Simulation summary

r²SCAN+D3(BJ) gives ordered MoS1.5Se0.5 (space group P2_1/m, #11) a harmonic mean of the directional hole effective masses of 0.799 m_e.
PW91 gives the Sc2O3(11-20) surface (space group R3m, #160) (6.8-Å-thick slab) an EA of 1.89 eV.
GGA-PBE predicts that α-WO3 (space group P4/nmm, #129) has an atomic volume of 14.3 Å³/atom. Experiment gives it a volume of 13.83 Å³/atom (diffraction).
GGA-PBE gives the FeCoNi2(110) surface (space group Pmm2, #25) (8.1-Å-thick slab) a mean nearest-neighbor separation of 2.440 Å, a distance between the top and bottom atomic planes of the slab of 6.143 Å and a shortest interatomic distance d_min of 2.419 Å.